DFT results

At the r2SCAN+U level, the copper oxide CuO [P2₁/c] shows a G-modulus of 57 GPa and a Young's modulus E of 150 GPa. When CuO (C2/c) is measured, the shear modulus is 47 GPa (polycrystal, measured elastic data extrapolated to full density) and the Young's modulus is 125 GPa (polycrystal, measured elastic data extrapolated to full density).
At the r2SCAN+rVV10 level, ordered Cd₀.₅Zn₀.₅As₂ [F222] shows a G-modulus of 27 GPa and a Young's modulus E of 69 GPa.
According to DFT-r2SCAN, the lithium tungsten oxide LiW₂O₆ [P4₂/mnm] has a G-modulus of 63 GPa and a Young's modulus E of 163 GPa.
At the r2SCAN+rVV10 level, half-Heusler HfIrBi [F-43m] shows a G-modulus of 64 GPa and a Young's modulus E of 169 GPa.
At the DFT-r2SCAN level, SrYTi2O6 [Pmn21] shows a G-modulus of 92 GPa and a Young's modulus E of 239 GPa.
At the r2SCAN+rVV10 level, BaCdSiS₄ [Ama2] shows a G-modulus of 19 GPa and a Young's modulus E of 48 GPa.
At the DFT-r2SCAN level, the cesium zinc arsenide CsZn₂As₂ [I4/mmm] shows a G-modulus of 20 GPa and a Young's modulus E of 50 GPa.
According to r2SCAN+rVV10, In₃Se₂S₂ [R-3m] has a G-modulus of 19 GPa and a Young's modulus E of 50 GPa.
At the DFT-PBEsol level, the titanium vanadium carbide TiVC₂ [Pmmn] shows a G-modulus of 213 GPa and a Young's modulus E of 516 GPa.
According to DFT-r2SCAN, LiAs₃O₈ [Cmmm] has a G-modulus of 118 GPa and a Young's modulus E of 291 GPa.
At the DFT-r2SCAN level, Ca6CBi2 [P-3m1] shows a G-modulus of 15 GPa and a Young's modulus E of 40 GPa.
At the DFT-r2SCAN level, Ti4Nb2GaAlH2 [C2] shows a G-modulus of 60 GPa and a Young's modulus E of 157 GPa.
At the DFT-r2SCAN level, the Co-Ni-Be compound CoNiBe₂ [P4/mmm] shows a G-modulus of 139 GPa and a Young's modulus E of 341 GPa.
According to DFT-r2SCAN, the hafnium oxide HfO₂ [Pbcn] has a G-modulus of 83 GPa and a Young's modulus E of 217 GPa. In the lab, HfO2 (P21/c) shows a shear modulus of 109.2 GPa (powder, sonic resonance at room temperature). In the lab, HfO2 (monoclinic, P21/c) shows a Young's modulus of 240 GPa (298 K).
According to r2SCAN+rVV10, the calcium vanadium tungsten sulfide CaV₂W₄S₁₂ [P-31m] has a G-modulus of 38 GPa and a Young's modulus E of 95 GPa.
At the r2SCAN+rVV10 level, Mg₂GeSiAs₄ [I-4] shows a G-modulus of 30 GPa and a Young's modulus E of 78 GPa.